Computed values

We ran LDA on the (100) face of PtNiGe₂ [Pmn2₁] (film thickness 3.6 Å) and found that its computed VBM–CBM gap is 0.00 eV.
When the (010) surface of W3MoSi8 [Cmmm] (3.9 Å film) is calculated with PBE, the E_vac − E_F is 4.49 eV.
When the (100) face of Mg₃F₂Br₄ [I4/mmm] (film thickness 7.7 Å) is calculated with WC, the ionization potential is 7.22 eV.
We ran PBEsol+D3 on CsKAgSbCl₆ [F4̄3m] and found that its bulk modulus B_0 is 42 GPa.
We ran PBEsol on Ga_{Sn} (next to 4 C) in ordered Sn₁.₅Ge₀.₅C [P6₃mc] (5.56% Ga substitution) and found that its DOS within ~0.4 eV of E_F is 0.210 states/eV per atom.
When a (110)-oriented film of elemental tin (Sn) (ca. 10 Å thick, outermost tin exchanged for germanium) is calculated with PBE, the E_vac − E_F is 4.45 eV.
When Zr3CN2 [P-3m1] is calculated with PET-OMAD-S (machine-learned potential) (remark: without LO-TO splitting), the highest Γ-point phonon frequency is 596 cm⁻¹.
We ran HSE06 on CoC2N2S2 [C2/m] and found that its computed energy of the lowest unoccupied state relative to the highest occupied state is 1.358 eV and its largest on-site spin moment is 0.831 Bohr magnetons. In experiments on it, the ordered moment is 3.02 μB (for Co, 1.5 K, neutron powder diffraction).